Li3NbS4 (I-42m) / DFT (r2SCAN) / volume 21.8 Å³/atom
CaZrN2 (R-3m) / DFT (r2SCAN) / volume 13.3 Å³/atom
rhombohedral GeAsTe (R3̄m) / r²SCAN+D4 / volume 25.9 Å³/atom
monoclinic BiBr₃ (bismuth bromide) (P2₁/c) / r²SCAN+D4 / volume 32.7 Å³/atom; vs lab value: volume 33.01 Å³/atom (diffraction)
La5Ge3 (C2/m) / r²SCAN+rVV10 / volume 29.8 Å³/atom
hexagonal LuAgAl (P6̄2m) / DFT (r2SCAN) / volume 20.2 Å³/atom
orthorhombic Y₂TeSe₂ (Immm) / hybrid DFT (HSE06) / volume 32.2 Å³/atom
monoclinic K₂Cd(N₃)₄ (P2) / DFT (r2SCAN) / volume 19.0 Å³/atom